compound, space group, case, functional, result, measured
MgHfO3, #12, -, PBE, mean atomic volume 12.9 Å³/atom, -
(110)-oriented Cs2SnBr2I4 surface, #44, 20.6 Å thin film, HSE06@PBE, electron affinity (EA) 5.02 eV, -
ZrS2, #14, "neutral interstitial zirconium (Zr_i), periodic cell with 24 atoms", PBEsol, calculated gap between the highest occupied and lowest unoccupied levels 0.000 eV, -
K4ZnP2, #166, "barium-for-potassium substitution (BaK) (10-fold site), substitution level 1/16", PBEsol, cell parameter a 5.584 Å; average distance from the impurity site to the 10 nearest atoms 3.638 Å; volume change per atom -0.005 %, -
Sn3GeO8, Pmmm, "neutral O vacancy (site 4 of 4), 24-atom cell, from the pure elements", PBEsol, energy of formation 3.89 eV, -
β-ZrNCl, -, -, LDA, mean atomic volume 16.5 Å³/atom, volume = 17.29 Å³/atom (diffraction)
2H-CdI2, -, "ultrathin sheet, 1 monolayer", LDA, electron effective mass m* 0.46 m_0, -
(110)-oriented LaPtGe surface, #109, 7.6 Å thin film, r2SCAN, D(E) averaged from about 0.2 eV below to about 0.2 eV above EF 0.678 states/eV per atom, -